First-principles data

MoTa$_{3}$O$_{6}$ (#146) by PBEsol → a-axis length 4.825 angstrom, c-axis length 16.57 angstrom, mass per unit volume 10.95 g/cm³, mean nearest-neighbour distance 2.088 angstrom
ordered InP$_{0.5}$As$_{0.5}$ (#115) by GFN1-xTB (tight binding) → C$_{44}$ 23.73 GPa, Poisson's ratio (Voigt–Reuss–Hill average) 0.358, Vickers hardness H$_{V}$ from an empirical formula 2.851 GPa, polycrystalline longitudinal sound velocity 4.089 km s⁻¹, polycrystalline transverse sound velocity 1.921 km s⁻¹, Debye temperature Θ$_{D}$ from the average sound velocity 214.0 K
SnCuMg (#216) by PET-OMAD-S (machine-learned potential) → Voigt–Reuss–Hill shear modulus 36.54 GPa, VRH Young's modulus 92.86 GPa, C$_{11}$ 113.9 GPa, C$_{12}$ 44.28 GPa, C$_{44}$ 37.75 GPa, Poisson's ratio (Voigt–Reuss–Hill average) 0.271
YAgCs$_{2}$F$_{6}$ (#225), in the Cs$_{2}$NaYF$_{6}$ lattice by LDA (remark: doubtful) → hole effective mass (harmonic mean over directions) 1.995 m0
BiSb3STe5 (R3m) by HSE06 → calculated bandgap energy 0.40 eV
ZrNbN$_{2}$ (#187) by r²SCAN → V/N 11.5 Å3/atom
AlGaIn4N3P3 (P3m1, #156) by LDA → density of states within about 0.4 eV of the Fermi energy 0.087 states/eV per atom
ordered Si$_{0.5}$Sn$_{0.5}$ (#8) by GFN1-xTB (tight binding) → V/N 26.8 Å3/atom
Co2PtNi (Pmmm) by SevenNet-0 (machine-learned potential) (remark: without LO-TO splitting) → maximum zone-center phonon frequency (no LO-TO splitting) 254 1/cm
Ag2TaAsO6 (R-3) by r²SCAN → hole effective mass (harmonic mean over directions) 1.907 m0
Ag$_{3}$LiBr$_{4}$ (#12) by MACE-MPA-0 (machine-learned potential) → V/N 24.3 Å3/atom
lithium niobate-type FeTiO$_{3}$, -0.5% equibiaxial strain in (0001) by PBE (remark: doubtful: the gap is so narrow that the bands may be crossed or inverted) → calculated lowest direct bandgap 0.188 eV
In5GaAs6 (P-4m2) by optB88-vdW → V/N 29.1 Å3/atom
MgB2TiO6 (R-3) by MACE-MPA-0 (machine-learned potential) (remark: without LO-TO splitting) → maximum zone-center phonon frequency (no LO-TO splitting) 1171 1/cm
HoV4B (P6/mmm) by PBE → a-axis length 5.437 angstrom, c-axis length 7.035 angstrom
LiScS2 (R-3m) by PBEsol → a-axis length 3.649 angstrom, c-axis length 17.99 angstrom, mass per unit volume 2.786 g/cm³, mean nearest-neighbour distance 2.573 angstrom; vs experiment: a = 3.687, c = 18.318 Å (α-NaFeO2 type)
CrTi$_{2}$Sr$_{3}$O$_{9}$ (#65) by PBE+U → V/N 12.1 Å3/atom
α-aluminum oxide (#167), -3.6% equibiaxial strain in (0001) by GLLB-SC → calculated bandgap energy 9.98 eV; vs experiment: unstrained Al2O3 (sapphire, R-3c): band gap 9.0 eV
GaSe, sheet, -0.5% uniaxial strain along a shortest lattice vector by PET-MAD-S 1.6 (machine-learned potential) → energy difference ΔE with respect to the unstrained lattice 0.186 meV per atom, 2D uniaxial stress σ (positive in tension) -0.382 N/m
TaDySrBaO$_{6}$ (#216) by PBE → net magnetization 0.50 Bohr magnetons per atom
perite (BiPbO$_{2}$Cl) by PET-MAD-S 1.6 (machine-learned potential) (remark: without LO-TO splitting) → maximum zone-center phonon frequency (no LO-TO splitting) 519 1/cm
IrRu$_{5}$MoW (#38) by WC (remark: doubtful: it includes the strain energy of another functional's geometry) → formation enthalpy -0.15 eV per atom
Nd2Fe12P7 (P-6) by PBE → V/N 12.4 Å3/atom; vs experiment: volume 13.16 Å³/atom (diffraction)
Ca2ZrTaO6 (P4/mmm) by SevenNet-0 (machine-learned potential) (remark: without LO-TO splitting) → maximum zone-center phonon frequency (no LO-TO splitting) 688 1/cm
WP (P-6m2) by PET-OMAD-S (machine-learned potential) (remark: without LO-TO splitting) → maximum zone-center phonon frequency (no LO-TO splitting) 405 1/cm
ordered Zn$_{0.5}$Hg$_{0.5}$S$_{0.5}$Se$_{0.5}$ (#160), [11$\bar{2}$0] axis strained by +2%, remaining dimensions unchanged by PBE+D3 → calculated bandgap energy 0.20 eV
AlBNAs (#160), -0.75% equibiaxial strain in (10$\bar{1}$0) by PET-OMat-S (machine-learned potential) → energy difference ΔE with respect to the unstrained lattice 1.388 meV per atom, average in-plane normal stress (+ tensile, − compressive) -2.491 GPa
MoNbC$_{2}$ (#25), +1% (001) biaxial strain, out-of-plane dimension fixed by LDA → density of states within about 0.2 eV of the Fermi energy 0.630 states/eV per atom, Fermi velocity averaged over the Fermi surface 3.672 10⁵ m/s, energy difference ΔE with respect to the unstrained lattice 5.814 meV per atom, average in-plane normal stress (+ tensile, − compressive) 8.309 GPa
B3 beryllium selenide, [110] axis strained uniaxially by +1% by GFN1-xTB (tight binding) → energy difference ΔE with respect to the unstrained lattice 0.896 meV per atom, uniaxial stress (+ tensile, − compressive) 1.674 GPa
InMn$_{3}$C (#221) by PBEsol → mass per unit volume 8.419 g/cm³, mean nearest-neighbour distance 2.090 angstrom, a-axis length 3.860 angstrom, mean distance between the manganese site and the 2 closest atoms 1.930 angstrom; vs experiment: a = 3.997 Å (room-temperature powder XRD)
chalcopyrite copper indium diselenide, -1.5% equibiaxial strain in (001) by PBEsol → a-axis length 5.681 angstrom, c-axis length 11.84 angstrom, mass per unit volume 5.847 g/cm³, mean nearest-neighbour distance 2.444 angstrom, minimum distance from Se to its nearest neighbors 2.388 angstrom, longest Se bond length in the first coordination shell 2.612 angstrom; vs experiment: unstrained CuInSe2 (I-42d): density 5.75 g/cm³; unstrained CuInSe2 (chalcopyrite, I-42d): a = 5.79, c = 11.62 Å
4H-Si (P63/mmc), +3% biaxial strain in the (11-20) plane by PBEsol → calculated bandgap energy 0.22 eV; vs experiment: unstrained Si (phase not stated): band gap 1.12 eV (indirect, intrinsic)